At the MACE-MPA-0 (machine-learned potential) level, trigonal Zn2CdMgS4 [P3m1] shows a bulk modulus of 60 GPa.
According to DFT (PBE), monoclinic Sn4SSeTe2 [P2/m] (remark: doubtful) has a Hill shear modulus of 27.93 GPa, a VRH Young's modulus of 69.63 GPa, a ν_H of 0.247, an isotropic aggregate V_P of 3.740 km/s, a transverse wave speed c_T in a polycrystalline solid of 2.169 km/s and a Θ_D (elastic) of 232.2 K.
At the DFT (PBE) level, tetragonal BaTiO3 [P4mm] (-1% biaxial strain in the (001) plane) shows an energy difference ΔE with respect to the unstrained lattice of 1.851 meV/atom and a direction-averaged in-plane stress σ_ip (positive for tension) of -2.200 GPa.
At the DFT (PBEsol) level, rhombohedral AlGaO3 [R-3] (P = 3 GPa) shows a length of lattice vector a of 4.867 angstrom, a c of 13.20 angstrom, a density ρ of 5.325 g/cm3, an average nearest-neighbor distance of 1.875 angstrom, a minimum first-shell distance around O of 1.867 angstrom and a longest center-to-vertex distance in the O coordination polyhedron of 2.093 angstrom.
At the DFT (PBE) level, cubic trigermanium tetranitride [I-43d] (-0.75% (110) biaxial strain) shows a calculated E_g (direct) of 1.731 eV.
At the PET-OMAD-S (machine-learned potential) level, orthorhombic silver indium disulfide [Pmm2] shows an average volume per atom of 23.9 A^3/atom. In the lab, AgInS2 (R-3m) shows a volume of 19.76 Å³/atom (diffraction).
At the PBE+U level, Cs3CoF5 [P4/mbm] shows a net magnetic moment μ of 0.33 μ_B/atom.
According to DFT (PBEsol), hexagonal niobium disilicide ([1-100] axis strained uniaxially by +3%) has a length of lattice vector a of 4.870 angstrom, a c of 6.541 angstrom, a density ρ of 5.626 g/cm3, an average nearest-neighbor distance of 2.571 angstrom, a minimum first-shell distance around Nb of 2.598 angstrom and a longest center-to-vertex distance in the Nb coordination polyhedron of 2.902 angstrom. When unstrained NbSi2 (P6222) is measured, the density is 5.7 g/cm³ (X-ray). When unstrained NbSi2 (hexagonal, P6222) is measured, a = 4.795 Å.
At the PBE+U level, monoclinic NiEuGe [P21/c] shows a maximum local spin moment of 6.730 μB.
According to DFT (LDA), BN [P-6m2] (+4.5% biaxial strain in the (0001) plane) has an energy difference ΔE with respect to the unstrained lattice of 109.6 meV/atom and a direction-averaged in-plane stress σ_ip (positive for tension) of 42.67 GPa.
At the DFT (r2SCAN) level, tetragonal Pd9PtFe2 [P4/mmm] (in the Fe2PtNi9 lattice) shows a net magnetic moment μ of 0.78 μ_B/atom.
According to DFT (PBE), tetragonal AGS (+3% (001) biaxial strain, out-of-plane dimension fixed) has a calculated E_g (direct) of 0.717 eV. Measurements on unstrained AgGaS2 (I-42d) find a band gap of 2.7 eV.